Computed values

orthorhombic MoRhP (010) surface [Pnma, No. 62], 5.8 Å slab by r2SCAN+rVV10 -> N(E) within ~0.2 eV of EF 0.486 states/eV per atom
CoSn2, (100) thin film, ~13 Å thick, outermost Sn replaced by Ge by LDA -> vacuum work function 4.6 eV
tetragonal SrNbIr (100) surface [P4/nmm, No. 129], 4.5 Å slab by MS-PBEl (remark: doubtful: it includes the strain energy of another functional's geometry) -> surface energy σ 1.2 J m⁻²
orthorhombic Ca2CdSb2 (100) surface [Cmc2_1, No. 36], 9.2 Å slab by BEEF-vdW (remark: doubtful: it includes the strain energy of another functional's geometry) -> surface energy σ 0.7 J m⁻²
tetragonal V2Pt (101) surface [I4/mmm, No. 139], 12.9 Å slab by AM05 -> N(E) within ~0.2 eV of EF 0.994 states/eV per atom
stannite Cu2ZnGeS4 [I-42m, No. 121], Cr_Cu, 1 in every 10 substituted by r2SCAN -> substitution energy E_sub 0.4 eV
Sb3AsTe3 [C2/m] by HSE06+D3(BJ) -> N(E) within ~0.4 eV of EF 0.123 states/eV per atom
trigonal NaLi2AcP2 [P-3m1, No. 164] by HSE06 -> computed widest DOS gap near the Fermi level EF 1.484 eV, computed energy separation between the highest filled and lowest empty states 1.484 eV
CdHgTe2, (001) film, about 12 Å thick (on the ordered crystal's own axes), with Se for the outermost Te by PBEsol -> ionisation energy 4.9 eV
FeGaGe [Fddd] by HSE06 -> N(E) within ~0.4 eV of EF 0.291 states/eV per atom, spin polarisation of the electronic states near the Fermi level -0.05 %, highest spin moment of any atom 2.228 μB
tetragonal Ra2TeH2 (101) surface [I4/mmm, No. 139], 4.2 Å slab by HSEsol (remark: doubtful: it includes the strain energy of another functional's geometry) -> surface energy σ 0.4 J m⁻²
hexagonal Ba7SrS8 [P-6m2, No. 187] by r2SCAN -> conduction-band effective mass 0.59 m_0
trigonal SrAgCu2Sb2 [P-3m1, No. 164] by PET-MAD-S 1.6 (machine-learned potential) -> isotropic shear modulus μ (Hill approximation) 15.44 GPa, Young's modulus (Voigt–Reuss–Hill average) 42.72 GPa, C11 109.1 GPa, C12 49.10 GPa, C13 36.37 GPa, C33 90.61 GPa
tetragonal ScZrZn2 [P4/mmm, No. 123] by PET-OMAD-S (machine-learned potential) -> C44 68.61 GPa, Poisson's ratio (Hill) 0.309, longitudinal wave velocity of the polycrystalline aggregate 4.836 km s⁻¹, transverse acoustic velocity vT in polycrystalline form 2.543 km s⁻¹, Debye characteristic temperature from elastic data 324.2 K
tetragonal Pd2Ag2Al (110) surface [I4/mmm, No. 139], 6.1 Å slab by PBEsol -> vacuum work function 4.5 eV
Ta2RuNiSn2 [I-42d] by MACE-MPA-0 (machine-learned potential) -> bulk modulus 184 GPa
trigonal ZrMo2SiC4 (11-20) surface [P3m1, No. 156], 3.4 Å slab by AM05 -> computed E_gap 0.0 eV
tetragonal Rh3Si (101) surface [I4/mcm, No. 140], 10.8 Å slab by r2SCAN+SOC -> vacuum work function 4.9 eV
MgCd4O5, (001) thin film, ~9 Å thick, outermost Cd replaced by Hg by PBEsol -> N(E) within ~0.2 eV of EF 0.243 states/eV per atom
tetragonal Mg2Pd (101) surface [I4/mcm, No. 140], 8.4 Å slab by HSE06 -> vacuum work function 3.8 eV
tetragonal NbPd2Al3 [P4/mmm, No. 123] by PBEsol -> C33 184.2 GPa, C44 102.2 GPa, Poisson's ratio (Hill) 0.339, longitudinal wave velocity of the polycrystalline aggregate 5.824 km s⁻¹, transverse acoustic velocity vT in polycrystalline form 2.875 km s⁻¹, Debye characteristic temperature from elastic data 391.0 K
chalcopyrite CdSiP2 by HSE06 -> computed E_gap 2.0 eV; vs expt.: band gap 2.2 eV
Zr6C2N, (101) thin film, t_film ≈ 10 Å, surface ∥ parent {301}_tet, Si replacing the outermost C by r2SCAN -> vacuum work function 4.8 eV
triclinic C3NH5Br [P-1, No. 2], two-dimensional crystal, 1L by HSE06+D3 -> computed E_gap 5.0 eV